{"formula": "Li2Mg3Hg3SiS9", "sg": "Cm", "xc": "r2SCAN+rVV10", "net magnetic moment [μB per atom]": 0.00}
{"formula": "cesium lutetium hydride Cs3LuH6", "sg": "I4/m", "xc": "HSE", "calculated least direct gap [eV]": 3.82, "calculated band gap with spin-orbit coupling [eV]": 3.74, "density [g/cm³]": 3.99, "energy above competing phases [meV/atom]": 45}
{"formula": "La2Ni3", "sg": "P21/c", "case": "no spin", "experiment": "La2Ni3 (Cmce): volume 19.68 Å³/atom (diffraction)", "xc": "r²SCAN", "volume [Å³ per atom]": 19.0}
{"formula": "NiAs-type CoSb(10-11) surface", "xc": "RPBE", "remark": "on (10−11), next to Co", "energy of H2's fragments side by side in RPBE [eV]": 0.29}